Simulation summary

According to PBE, hcp elemental potassium has a mean atomic volume of 73.7 Å³ per atom. Measurements on K (Im-3m) find a volume of 71.77 Å³/atom (66 K, diffraction). According to PBEsol, C14 Al2Hf (space group P6_3/mmc) (-0.8% biaxial strain parallel to (0001)) has a mean atomic volume of 16.7 Å³ per atom. At the PET-OMat-S (machine-learned potential) level, Ni3Pt2Ru3 (space group P4mm) shows a mean atomic volume of 13.2 Å³ per atom. According to CHGNet 0.3.0 (machine-learned potential), C15b AuBe5 has a mean atomic volume of 9.6 Å³ per atom. Experiment gives AuBe5 (F-43m) a volume of 9.44 Å³/atom (diffraction). At the PBEsol level, Bi2CaPb (space group P4/mmm) (+0.5% axial strain in the [100] direction) shows a mean atomic volume of 29.6 Å³ per atom. At the MACE-MPA-0+D3(BJ) (machine-learned potential) level, potassium hexabromoselenate(IV) (space group Fm-3m) (+2% axial strain in the [111] direction) shows a mean atomic volume of 32.5 Å³ per atom. As measured, unstrained K2SeBr6 (Fm-3m) has a volume of 30.91 Å³/atom (diffraction). At the PBE level, AgAu3S2 (space group C2/m) shows a mean atomic volume of 23.1 Å³ per atom. At the GFN1-xTB (tight binding) level, CGeSi2 (space group P3m1) shows a mean atomic volume of 16.5 Å³ per atom. According to GFN1-xTB (tight binding), W3MoS8 (space group Imm2) (+2.25% biaxial strain in the (010) plane) has a mean atomic volume of 17.8 Å³ per atom. According to PBE, Al2CsGe2La (space group Pmm2) has a mean atomic volume of 27.9 Å³ per atom. According to PBE, Ba2Sb (space group I4/mmm) has a mean atomic volume of 44.4 Å³ per atom. At the PBE level, Mo2N4WZr (space group P2/m) shows a mean atomic volume of 10.7 Å³ per atom. At the SevenNet-0 (machine-learned potential) level, Au3Cd2 (space group P-3m1) shows a mean atomic volume of 21.5 Å³ per atom. At the PET-OMat-S (machine-learned potential) level, Fe2Tl (space group Cmmm) (remark: not the ground state) shows a mean atomic volume of 15.7 Å³ per atom. At the PBEsol level, B2 TiCo (space group Pm-3m) shows a mean atomic volume of 12.8 Å³ per atom. According to PBEsol, MgZn4O5 (space group I-4) (+2% biaxial strain in the (001) plane) has a mean atomic volume of 11.9 Å³ per atom. At the PBEsol level, O10Ta3V (space group Amm2) shows a mean atomic volume of 16.3 Å³ per atom. At the MACE-MPA-0 (machine-learned potential) level, TiW (space group Cmmm) (+0.8% biaxial strain in the (010) plane) shows a mean atomic volume of 16.2 Å³ per atom. At the PBEsol level, Co5Pd (space group R32) (-2% axial strain in the [1-100] direction) shows a mean atomic volume of 11.1 Å³ per atom. According to PBEsol, SiO2 (space group Cmcm) (+1% biaxial strain in the (100) plane) has a mean atomic volume of 18.5 Å³ per atom. Measurements on unstrained SiO2 (P3121) find a volume of 12.58 Å³/atom (diffraction). At the rSCAN level, GaTa (space group Cmmm) (-3% uniaxial strain along [010]) shows a mean atomic volume of 16.3 Å³ per atom. At the PBE level, C4Si2TaW (space group P3m1) (-0.8% biaxial strain parallel to (0001)) shows a mean atomic volume of 11.9 Å³ per atom. At the MACE-MPA-0 (machine-learned potential) level, Te2MoO9 (space group P-3m1) shows a mean atomic volume of 14.0 Å³ per atom. At the PET-OMat-S (machine-learned potential) level, AgCo4Fe2Si (space group R-3m) shows a mean atomic volume of 11.8 Å³ per atom. According to PBEsol, AlI3P3Pt4Tl (space group P3m1) has a mean atomic volume of 21.4 Å³ per atom. According to r2SCAN, B2 iron rhodium (-3% biaxial strain parallel to (001)) has a mean atomic volume of 13.1 Å³ per atom. As measured, unstrained FeRh (Pm-3m) has a volume of 13.41 Å³/atom (diffraction). At the PBE level, L12 Ni3Fe (space group Pm-3m) shows a mean atomic volume of 11.1 Å³ per atom. As measured, it has a volume of 11.14 Å³/atom (diffraction). At the PET-OMAD-S (machine-learned potential) level, Hf2CAs (space group R-3m) shows a mean atomic volume of 15.5 Å³ per atom. According to PET-OMat-S+D3(BJ) (machine-learned potential), diantimony tritelluride (space group R-3m) (+2% biaxial strain parallel to (0001)) has a mean atomic volume of 31.9 Å³ per atom. Experimentally, unstrained Sb2Te3 (R-3m) has a volume of 31.97 Å³/atom (302 K, diffraction). At the SevenNet-l3i5+D3(BJ) (machine-learned potential) level, AgCl6Cs2Ga (space group P-3m1) shows a mean atomic volume of 29.0 Å³ per atom. At the PET-MAD-S 1.6 (machine-learned potential) level, AgAlCd2 (space group F-43m) shows a mean atomic volume of 19.2 Å³ per atom. At the SevenNet-l3i5 (machine-learned potential) level, Pb3Zr (space group I4/mmm) shows a mean atomic volume of 27.5 Å³ per atom.